Calculated properties

Q: What does PBEsol+SOC give for the strontium hafnium ruthenium oxide Sr2HfRuO6 (C2/m) (at 10 GPa)?
A: The net moment is 0.2 μB/atom.

Task: estimate the LDA (VWN) result for hcp Ni (-3% biaxial strain in the (10-10) plane).
Answer: net moment 0.6 μB/atom
In experiments on unstrained Ni (Fm-3m), the saturation moment per atom is 0.6 μB (bulk value).

Q: What does r²SCAN give for CoPd7Pt intermetallic (Imm2) (spins alternating (001) planes)?
A: The net moment is 0.0 μB/atom.

Q: What does HSE06 give for VPd6Au2 intermetallic (C2/m)?
A: The net moment is 0.2 μB/atom.

Q: What does r²SCAN give for Fe3Al intermetallic (I4/mmm) (-3% biaxial strain in the (001) plane)?
A: The net moment is 1.8 μB/atom.
In experiments on unstrained Fe3Al (Fm-3m), the saturation moment per atom is 1.3 μB.

Q: What does TM give for rutile MoO2 (+1.5% biaxial strain in the (110) plane, other dimensions held)?
A: The net moment is 0.7 μB/atom.

Task: estimate the optPBE-vdW result for cubic perovskite SrFeO3 (Pm-3m) (+2% biaxial strain in the (111) plane).
Answer: net moment 0.7 μB/atom
Measurements on unstrained SrFeO3 (Pm-3m) find a saturation moment per atom of 0.7 μB (in a saturating field, 4 K, pulsed-field magnetization along [111]).

Q: What does r²SCAN give for gamma-MnO2 (C2/m) (remark: not the ground state)?
A: The net moment is 1.0 μB/atom.